r2SCAN gives HCl [P63mc] a calculated band gap of 6.21 eV. DD-r2SCANH gives Cd4HgSSe4 [R3m] a calculated band gap of 1.15 eV. HSE06 gives Hf₃ZrO₈ [C2/m] a calculated band gap of 5.39 eV. HSEsol+SOC predicts that beta-tungsten diphosphide (+2% (100) biaxial strain) has a calculated band gap of 0.00 eV. In experiments on unstrained WP2 (Cmc21), the band gap is 0 eV (a metal, no gap). HSE06 gives wurtzite magnesium telluride [P6₃mc] (external pressure of 4 GPa) a calculated band gap of 3.75 eV. Experimentally, MgTe (β, wurtzite, P63mc) at ambient pressure has a band gap of 3.49 eV (direct). HSE06 gives Ga₃Al₂AsSb₄ [R3m] (uniaxially strained by -2.4% along [0001]) a calculated band gap of 0.20 eV. GW (G₀W₀@r2SCAN) predicts that Sr₂As₂O₂Se₃ [C2/m] has a calculated band gap of 1.56 eV. HSE06 gives beta-trigermanium tetranitride [P6₃/m] a calculated band gap of 3.84 eV. WC gives Ba5Se4Te [I4/m] (on the lattice of Sr5Se4Te) a calculated band gap of 1.32 eV. HSE06 gives Al₂BP₃ [P3m1] (+3% strain along the [0001] axis, no transverse cell relaxation) a calculated band gap of 1.71 eV. DD-RSH-CAM predicts that BaMgSO [Cmcm] has a calculated band gap of 4.28 eV. rVV10 predicts that CdI2-type vanadium(II) iodide [P3̄m1] (uniaxially strained by +1.5% along [11̄00]) has a calculated band gap of 1.04 eV. HSE06 gives Mg₂CdZn₃O₆ [P3m1] (-1.6% (101̄0) biaxial strain) a calculated band gap of 3.06 eV. AM05+SOC predicts that TaTiFe4 [F-43m] (on the lattice of HfTiFe4) (remark: doubtful) has a calculated band gap of 0.00 eV. GFN1-xTB (tight binding) gives AlB4N3P2 [R3m] (remark: doubtful: the gap is so narrow that the bands may be crossed or inverted) a calculated band gap of 0.12 eV. HISS+SOC gives wurtz-stannite MgCu₂SiSe₄ (uniaxially strained by +1.2% along [010]) a calculated band gap of 2.56 eV. HSE06 predicts that Ga₅As₂Sb₃ [Imm2] has a calculated band gap of 0.67 eV. PBEsol gives SrAg2Se2 [I4/mmm] a calculated band gap of 0.33 eV. LAK gives CdSiN2 [I-4m2] a calculated band gap of 0.16 eV. vdW-DF-C09 predicts that Cd4SSeTe2 [Pmm2] has a calculated band gap of 0.00 eV. PBEsol predicts that LuFCl2 [C2/c] (at 12 GPa) has a calculated band gap of 4.68 eV. BEEF-vdW gives Mg2Ta2IBr7 [Cm] (on the lattice of Mg2V2IBr7) a calculated band gap of 0.00 eV. GLLB-SC predicts that half-Heusler TiPtGe [F-43m] (+3% biaxial strain in the (110) plane) has a calculated band gap of 1.06 eV. optB86b-vdW gives CGe₂Si₅ [R3m] a calculated band gap of 0.00 eV. HSE06 gives Ca₂Cu₃Ga [Cm] a calculated band gap of 0.00 eV. evGW@r2SCAN predicts that Li2NaInCl6 [R3] (-2.4% biaxial strain in the (10-10) plane) has a calculated band gap of 7.32 eV. WC predicts that ilmenite-type zinc metagermanate [R3̄] has a calculated band gap of 2.41 eV. HSE03 gives Mo₆GeSi [Pm3̄] a calculated band gap of 0.00 eV. r2SCAN gives TiCu₂Al [Fm3̄m] (+3% strain along the [110] axis, no transverse cell relaxation) a calculated band gap of 0.00 eV. r2SCAN+rVV10 predicts that HfSn2S6 [R-3] has a calculated band gap of 0.96 eV. HSEsol predicts that RuB2-type osmium diboride (+2% (001) biaxial strain) has a calculated band gap of 0.00 eV. When unstrained OsB2 (orthorhombic, Pmmn) is measured, the band gap is 0 eV (metallic, no gap). r2SCAN predicts that InGaPSb [Pmm2] (uniaxially strained by +3% along [100]) has a calculated band gap of 0.32 eV.